Computed values

crystal	space group	case	functional	average volume per atom [Å³ per atom]	observed
cubic perovskite BaNbO3	Pm-3m, No. 221	6 GPa	DFT (PBEsol)	13.2	BaNbO3 (Pm-3m) at ambient pressure: volume 13.18 Å³/atom (diffraction)
Cs2RbFeF6	I4/m, No. 87	-	DFT (PBEsol)	19.3	-
ZrWCrC	P-6m2, No. 187	-	DFT (PBEsol)	13.4	-
Hg4SSe2Te	I-42m, No. 121	-	HSE12s	29.8	-
AlBiS	Cmc21	-3% biaxial strain in the (001) plane	vdW-DF	28.2	-
CuGaSnSe4	I-4	-2% biaxial strain in the (001) plane	PET-OMat-S (machine-learned potential)	25.4	-
RbLiCuP	P21/m	-	DFT (r2SCAN)	24.0	-
CuPt-ordered copper gallium disulfide	-	-	DFT (PBEsol)	18.8	CuGaS2 (I-42d): volume 18.75 Å³/atom (diffraction)
C16H4Cl4N4	P-1, No. 2	1.5 GPa	rVV10	11.5	C16H4Cl4N4 (P-1) at ambient pressure: volume 12.89 Å³/atom (296 K, diffraction)
Ta4Mo3	I4/mmm, No. 139	-	PET-OMat-S (machine-learned potential)	17.0	-
Hf3Sn2	P4/mbm, No. 127	-	r2SCAN+SOC	22.0	-
CaNi2As2	P4/nmm, No. 129	-1.5% equibiaxial strain in (001)	PET-OMAD-S (machine-learned potential)	15.8	-